* La6Rh3Pt in P21/m: r2SCAN formation energy -0.77 eV atom⁻¹
* Cu3Mo2O8(OH)2 in P-1: r2SCAN+U average volume per atom 12.2 Å3/atom [measured: volume = 12.19 Å³/atom (296 K, diffraction)]
* Mn2Fe3Al3 in Immm: r2SCAN formation energy -0.19 eV atom⁻¹
* Mg15HgC8 in F-43m: r2SCANh net magnetic moment μ 0.00 Bohr magnetons per atom
* BaAlSiH in P3m1: HSE06 computed lowest direct bandgap 1.64 eV, computed Eg (with SOC) 1.18 eV
* hexagonal FeGe(10-10) surface: r2SCAN γ_surf 1.28 J m-2
* Bi14WO24 in P1, Si on Bi's site: the study of a defect (r2SCAN, against HSE06's band edges, with one trapped carrier's self-interaction removed) formation energy of the defect with the Fermi level at mid-gap, under growth conditions that favour it 1.39 eV
* brucite Mg(OH)2 in P-3m1: HSE06+D3 net magnetic moment μ 0.00 Bohr magnetons per atom
* CaVO2 in R-3m, (10-14) surface: r2SCAN (remark: with the H2O split) ΔE_ads(H2O) at a metal/metalloid cation site -1.04 eV, H2O adsorption energy minus NH3 adsorption energy on a metal/metalloid cation -0.27 eV
* Fe6Co in R-3m: r2SCAN+rVV10 maximum atomic magnetic moment μ_max 2.86 μB, spontaneous magnetization 2.54 T, absolute DOS spin polarization at EF 57 %, energy advantage of parallel spin alignment over the best alternative arrangement 161 meV per magnetic atom
* HoGa in Pm-3m: r2SCAN (remark: 4f moments left out) net magnetic moment μ 0.00 Bohr magnetons per atom
* beta-WB(111) surface: r2SCAN work function 4.78 eV
* Bi2MnScO6 in C2/c: r2SCAN maximum atomic magnetic moment μ_max 3.26 μB, spontaneous magnetization 0.00 T, energy advantage of parallel spin alignment over the best alternative arrangement -2 meV per magnetic atom
* AcGe2(105) surface in I4_1/amd: the study of adsorption in HSE06 (starting from r2SCAN's structures) H adsorption energy (HSE06) -0.03 eV, S adsorption energy (HSE06) -1.49 eV, E_ads(H) − E_ads(S) (HSE06) 1.46 eV
* LaIr4In6 in P-6m2, slab: large: RPBE (remark: +0.31 eV and +0.21 eV on other faces) RPBE ΔE_ads(*N) -0.56 eV
* Pd13Se2 in P-1: r2SCAN shear elastic modulus 25 GPa, Young's modulus E 70 GPa
* Li2(BF4)F in C2/c: r2SCAN computed energy band gap 8.52 eV
* Ta3Te4S2(20-1) surface in C2/m: r2SCAN+D4 work function 4.97 eV
* RbLiMgO2 in C2/m: r2SCAN shear elastic modulus 29 GPa, Young's modulus E 74 GPa
* ScTi2N3 in Immm, dilute solid solution of indium: r2SCAN solution enthalpy ΔH_sol of indium 2.45 eV, enthalpy of solution of In at saturation 2.45 eV, ΔV per In atom 7.0 Å³
* inverse perovskite Sc3InN, F at an interstitial site (F_i): revTPSS binding energy (BE) of one additional F atom 3.04 eV, V(host + one F atom) − V(host) 7.3 Å³, F-induced change in net cell magnetic moment (one atom added) 0.00 μB
* CsSmZnTe3 in Cmcm: r2SCAN+rVV10 shear elastic modulus 14 GPa, Young's modulus E 34 GPa
* Tl2BiAs in I-42d: r2SCAN+rVV10 average volume per atom 34.9 Å3/atom
* CuAg9(001) surface in P4/mmm: r2SCAN ΔE_ads(H2O) at the r²SCAN level -0.26 eV, ΔE_ads(NH3) at the r²SCAN level -0.39 eV, adsorption energy of H2O relative to that of NH3 at the r²SCAN level 0.128 eV